## La<sub>3</sub>As<sub>2</sub>Te in #164
r2SCAN+rVV10 results
V/N: 30.8 Å³/atom

## Au<sub>2</sub>AsP<sub>2</sub> in #12
r²SCAN results
V/N: 20.1 Å³/atom

## Pb<sub>2</sub>Rh<sub>3</sub>S<sub>2</sub> in #166
r²SCAN results
V/N: 19.0 Å³/atom

## YHBr<sub>2</sub> in #160
r2SCAN+rVV10 results
V/N: 22.1 Å³/atom

## CrPrGe<sub>3</sub> in #194
r²SCAN results
V/N: 19.5 Å³/atom
observed: volume = 18.63 Å³/atom (295 K, diffraction)

## Pb<sub>2</sub>BaO<sub>2</sub>S in #11
r2SCAN+rVV10 results
V/N: 23.9 Å³/atom

## Ga<sub>2</sub>Pd<sub>2</sub>Mg<sub>2</sub>La in #166
r²SCAN results
V/N: 20.2 Å³/atom

## PaScCa<sub>2</sub>S<sub>6</sub> in #14
r²SCAN results
V/N: 23.3 Å³/atom

## NiTaO<sub>9</sub>P<sub>2</sub> in #62
r2SCAN+U results
V/N: 13.4 Å³/atom

## Rb2Zn3ScF12 in R-3m
r²SCAN results
V/N: 15.6 Å³/atom

## Pt<sub>9</sub>Rh<sub>2</sub>Co in #123
r²SCAN results
V/N: 14.8 Å³/atom

## Sn<sub>2</sub>GaNaF<sub>8</sub> in #2
r²SCAN results
V/N: 15.3 Å³/atom

## InAuPtBa in #160
r²SCAN results
V/N: 26.7 Å³/atom

## Ga<sub>2</sub>Co<sub>3</sub>Sr in #191
r²SCAN results
V/N: 16.2 Å³/atom

## Rh<sub>4</sub>SiP in #166
r²SCAN results
V/N: 14.2 Å³/atom

## CaLa6OsI12 in R-3
r2SCAN+rVV10 results
V/N: 41.5 Å³/atom

## AlTi<sub>4</sub>CO<sub>2</sub> in #194
r²SCAN results
V/N: 11.5 Å³/atom

## Al<sub>6</sub>Cd<sub>4</sub>PoO<sub>12</sub> in #217
r²SCAN results
V/N: 15.9 Å³/atom

## V<sub>3</sub>Ca<sub>5</sub>O<sub>13</sub> in #176
r²SCAN results
V/N: 13.8 Å³/atom

## Al<sub>5</sub>Pt<sub>3</sub>La in #62
r²SCAN results
V/N: 17.6 Å³/atom

## PdCoP<sub>2</sub>O<sub>7</sub> in #5
r2SCAN+U results
V/N: 11.6 Å³/atom

## V<sub>8</sub>TaZr<sub>3</sub> in #160
r²SCAN results
V/N: 16.4 Å³/atom

## Ba<sub>2</sub>GeTe<sub>5</sub> in #62
r2SCAN+rVV10 results
V/N: 35.5 Å³/atom

## Mn<sub>2</sub>La<sub>2</sub>Ge<sub>2</sub>N in #12
r²SCAN results
V/N: 19.6 Å³/atom